First-principles data

| crystal | symmetry | case | functional | calculated VBM–CBM gap [eV] | measured |
|---|---|---|---|---|---|
| Si5C3Ge2 | I-4m2 | +0.8% biaxial strain in the (001) plane | AM05 | 0.00 | - |
| CaCu$_{2}$GeTe$_{4}$ | I-42m | - | HSE06 hybrid DFT | 1.44 | - |
| zinc-blende GaAs | F-43m | under +2.25% shear between [001] and [110] | r2SCAN+SOC | 0.79 | unstrained GaAs (F-43m): band gap 1.42 eV (300 K, bulk) |
| ZnMnO$_{2}$ | P-4m2 | - | r2SCAN meta-GGA | 0.00 | - |
| γ-Ge$_{3}$N$_{4}$ | - | - | HSE06 hybrid DFT | 3.48 | - |
| NiSi$_{2}$ | Fm-3m | - | HSE03 | 0.00 | - |
| TaInO$_{4}$ | Cmmm | - | HSE06 hybrid DFT | 4.19 | - |
| TaLi$_{7}$O$_{6}$ | R3 | -2.25% (11-20) biaxial strain | SCAN+rVV10 | 4.94 | - |
| CsK2InCl6 | R3 | - | HSE06 hybrid DFT | 5.24 | - |
| Li3NbO4 | I4/mmm | at 6 GPa | GW (G0W0 from PBEsol) | 2.80 | - |
| BiTaO4 | Cmc21 | - | r2SCAN meta-GGA | 3.24 | BiTaO4 (P-1): band gap 2.77 eV (powder, UV-visible diffuse reflectance) |
| stannite SnHgCu$_{2}$S$_{4}$ | - | - | vdW-DF3-opt2 | 0.00 | band gap 0.9 eV (powder, diffuse reflectance) |
| In$_{5}$PAs$_{2}$Sb$_{2}$ | C2/m | under +4.5% shear between [001] and [010] | r2SCAN+SOC | 0.00 | - |
| half-Heusler PtTiGe | F-43m | +3% equibiaxial strain in (110), other strain components zero | N12-SX | 1.53 | - |
| Li$_{2}$YBa | P4/mmm | - | HSE06 hybrid DFT | 0.00 | - |
| TaAu$_{3}$SeTe$_{3}$ | R3m | - | evGW0@PBEsol | 1.43 | - |
| PbSi$_{3}$Ge$_{4}$ | R3m | -2.25% (0001) biaxial strain | LAK | 0.00 | - |
| CdCo$_{2}$Ge$_{2}$ | P-3m1 | - | HSE06 hybrid DFT | 0.00 | - |
| NiPt$_{4}$Co | P4/mmm | +2.25% [100] uniaxial strain | HSE06 hybrid DFT | 0.00 | - |
| Zn$_{2}$InPdBa | I4mm | constrained to the BaPdInSn$_{2}$ lattice | DFT (PBEsol) | 0.00 | - |
| HfTi3N2 | Imma | - | HSE06 hybrid DFT | 0.00 | - |
| AlCu$_{2}$Mo | P6$_{3}$/mmc | - | DFT (PBEsol) | 0.00 | - |
| CdSnGeZnO$_{4}$ | Pm | under +4.5% shear between [010] and [001] | HSE06 hybrid DFT | 1.69 | - |
| Zr6AlO | R-3 | - | HSE06 hybrid DFT | 0.00 | - |